{"compound": "zinc-blende FeO", "space_group": "F-43m", "measured": "FeO (rock salt, Fm-3m): highest zone-centre phonon = 320 cm⁻¹ (inelastic neutron scattering)", "method": "PBE", "remark": "not the ground state; without LO-TO splitting", "top zone-centre optical mode [1/cm]": 330}
{"compound": "cuprite (Cu2O)", "system": "+3% [111] uniaxial strain, lateral dimensions fixed", "measured": "unstrained Cu2O (cuprite, Pn-3m): highest zone-centre phonon = 605 cm⁻¹ (single crystal, infrared reflectance with Kramers-Kronig transformation)", "method": "PET-OMat-S (machine-learned potential)", "remark": "without LO-TO splitting", "top zone-centre optical mode [1/cm]": 601}
{"compound": "TiTa", "space_group": "Cmmm", "system": "+3% biaxial strain parallel to (001)", "method": "PBEsol", "remark": "without LO-TO splitting", "top zone-centre optical mode [1/cm]": 189}
{"compound": "C", "space_group": "R-3", "measured": "C (diamond, Fd-3m): highest zone-centre phonon = 1332 cm⁻¹ (single crystal, Raman)", "method": "GFN1-xTB (tight binding)", "remark": "without LO-TO splitting", "top zone-centre optical mode [1/cm]": 1284}
{"compound": "Pd2Ag3Cu2Ga", "space_group": "Pmmm", "method": "PET-OMat-S (machine-learned potential)", "remark": "without LO-TO splitting", "top zone-centre optical mode [1/cm]": 197}
{"compound": "Bi2TiCrO8", "space_group": "I-4", "method": "PET-MAD-S 1.6 (machine-learned potential)", "remark": "without LO-TO splitting", "top zone-centre optical mode [1/cm]": 834}
{"compound": "trigonal Se", "space_group": "P3221", "system": "+2% biaxial strain in the (0001) plane, other dimensions held", "measured": "unstrained Se (trigonal, P3121): highest zone-centre phonon = 233 cm⁻¹ (vibrational spectroscopy)", "method": "PBE+D3(BJ)", "remark": "without LO-TO splitting", "top zone-centre optical mode [1/cm]": 204}
{"compound": "Zn2SSe", "space_group": "P-4m2", "method": "LDA", "remark": "without LO-TO splitting", "top zone-centre optical mode [1/cm]": 298}
{"compound": "Sr4Sb2O", "space_group": "I4/mmm", "system": "using the Sr4As2O cell parameters", "method": "MACE-MPA-0 (machine-learned potential)", "remark": "without LO-TO splitting", "top zone-centre optical mode [1/cm]": 308}
{"compound": "wurtzite BP", "space_group": "P63mc", "system": "+1% biaxial strain in the (0001) plane", "measured": "unstrained BP (zinc blende, F-43m): highest zone-centre phonon = 794 cm⁻¹ (300 K, Raman scattering)", "method": "PBE", "remark": "without LO-TO splitting", "top zone-centre optical mode [1/cm]": 782}
{"compound": "2H-AlN", "measured": "AlN (F-43m): highest zone-centre phonon = 646 cm⁻¹ (film, infrared spectroscopic ellipsometry)", "method": "r2SCAN+D4", "remark": "without LO-TO splitting", "top zone-centre optical mode [1/cm]": 746}
{"compound": "BiScO3", "space_group": "R3c", "system": "external pressure of 5 GPa", "method": "PBEsol", "remark": "without LO-TO splitting", "top zone-centre optical mode [1/cm]": 680}